crystal	symmetry	functional	result	experiment
Cd1 Cs1 Se3 Sm1	Cmcm	AM05	a 4.306 Å; b lattice parameter 16.179 Å; lattice parameter c 11.180 Å	a = 4.3, b = 15.779, c = 11.201 Å (153 K, diffraction, on the paper's own axes)
chernovite-(Y) (YAsO4)	-	rVV10	a 7.119 Å; lattice parameter c 6.389 Å	a = 7.046, c = 6.289 Å (single crystal, single-crystal X-ray diffraction)